CdZn3S3Se (space group Amm2), N substituting for S (next to 4 Zn), 1 in 12 by HSE06 → computed widest gap near the Fermi level 1.993 eV, computed gap between filled and empty levels 0.000 eV
InGaAs2 (space group P-4m2, No. 115) by M08-HX → computed widest gap near the Fermi level 3.192 eV, computed gap between filled and empty levels 3.192 eV; vs observed: Ga0.5In0.5As (alloy, F-43m): band gap = 0.72 eV (polycrystal, 300 K, direct, n = 5e16 to 2.5e18 cm-3, photoconductivity)
GaAlO3 (space group Cm, No. 8), Ga_Al× (site 1 of 3), 30-atom cell by HSE06 → computed widest gap near the Fermi level 4.679 eV, computed gap between filled and empty levels 4.679 eV; vs observed: GaAlO3 (alloy, R-3c): band gap = 6.45 eV (film, XPS energy-loss onset)
stannite Cu2HgSnTe4 by HISS → computed widest gap near the Fermi level 0.647 eV, computed gap between filled and empty levels 0.647 eV
CdZn7O8 (space group Pmm2), N substituting for O (site 1 of 5), 1 in 16 by HSEsol → computed widest gap near the Fermi level 0.624 eV, computed gap between filled and empty levels 0.000 eV, net spin moment of the cell 1 μB, largest spin moment on one atom 0.442 μB
MgCdZn2Te4 (space group Pm, No. 6), Va_Zn× (site 1 of 2), 32-atom cell by HSE06 (remark: doubtful: the moment doesn't fit the electron count, so bands are partly filled on this k-mesh) → computed widest gap near the Fermi level 1.837 eV, computed gap between filled and empty levels 0.000 eV, net spin moment of the cell 1.5 μB, largest spin moment on one atom 0.185 μB
Na2MgH4S2O8 (space group P-1) by HSE06+D3(BJ) → computed widest gap near the Fermi level 6.756 eV, computed gap between filled and empty levels 6.756 eV
Y2ScInN4 (space group Pmm2, No. 25) by DD-RSH-CAM → computed widest gap near the Fermi level 2.010 eV, computed gap between filled and empty levels 2.010 eV
HgZnSe2 (space group I-42d, No. 122), Bi_Hg, 1 in 10 by LDA → computed widest gap near the Fermi level 0.337 eV, computed gap between filled and empty levels 0.000 eV
SrAuO2 (space group C2/m, No. 12) by PBEsol → computed widest gap near the Fermi level 1.419 eV, computed gap between filled and empty levels 1.419 eV
In3Al3P5Sb (space group Pm, No. 6), Fe_Al (site 3 of 3), 1 in 6 by HSE06 (remark: doubtful: the moment doesn't fit the electron count, so bands are partly filled on this k-mesh) → computed widest gap near the Fermi level 0.823 eV, computed gap between filled and empty levels 0.000 eV, net spin moment of the cell 4 μB, largest spin moment on one atom 3.446 μB
Sc4Al3N7 (space group R3m, No. 160), Se_N (site 3 of 7), 4.76% Se by HSE06 → computed widest gap near the Fermi level 1.143 eV, computed gap between filled and empty levels 0.000 eV
Co2WSi3 (space group P-4m2, No. 115) by HSE06 → computed widest gap near the Fermi level 0.601 eV, computed gap between filled and empty levels 0.601 eV
K2SrThS4 (space group P2/m, No. 10), Va_K× (site 1 of 2), 48-atom cell by HSE06 → computed widest gap near the Fermi level 3.182 eV, net spin moment of the cell 1 μB, largest spin moment on one atom 0.083 μB
Ga3P2As (space group P6_3mc, No. 186), In_Ga (next to 1 As and 3 P), 1 in 24 by MN15 → computed widest gap near the Fermi level 3.183 eV, computed gap between filled and empty levels 3.183 eV
stannite Cu2HgSiTe4 (space group I-42m), Mo substituting for Si, 1 in 5 by B3LYP → computed widest gap near the Fermi level 1.406 eV, computed gap between filled and empty levels 1.406 eV, net spin moment of the cell 2 μB, largest spin moment on one atom 1.693 μB
SrSnO3 (space group P2_1/m, No. 11), Va_O× (site 1 of 3), 30-atom cell by HSE06 → computed widest gap near the Fermi level 3.233 eV, computed gap between filled and empty levels 3.233 eV; vs observed: undoped SrSnO3 (orthorhombic perovskite, Pnma): band gap = 4.27 eV (indirect)
Sc3InN4 (space group I4/mmm, No. 139) by LDA → computed widest gap near the Fermi level 0.512 eV, computed gap between filled and empty levels 0.512 eV
K2SrSnBr6 (space group R3, No. 146) by DSH → computed widest gap near the Fermi level 5.476 eV, computed gap between filled and empty levels 5.476 eV
Cs2BaCd2Se4 (space group C2/m, No. 12) by HSE06 → computed widest gap near the Fermi level 2.382 eV, computed gap between filled and empty levels 2.382 eV
BaHfS3 (space group Cmcm), neutral Hf interstitial, 30-atom cell by HSE06 → computed widest gap near the Fermi level 1.125 eV, computed gap between filled and empty levels 0.081 eV
LaPO4 (space group P21/c), Cl substituting for O (site 2 of 4), 1 in 16 by HSE06 → computed widest gap near the Fermi level 2.304 eV, computed gap between filled and empty levels 2.304 eV, net spin moment of the cell 1 μB, largest spin moment on one atom 0.145 μB; vs observed: undoped LaPO4 (P21/c): band gap = 8.7 eV
CdCN2 (space group R-3m), Pt substituting for Cd, 1 in 16 by AM05 (remark: doubtful) → computed widest gap near the Fermi level 0.944 eV
1T-HfSe2 (space group P-3m1), Ni substituting for Hf, 1 in 18 by GW (G0W0@r²SCAN) → computed widest gap near the Fermi level 1.011 eV, computed gap between filled and empty levels 1.011 eV; vs observed: undoped HfSe2 (P-3m1): band gap = 1.1 eV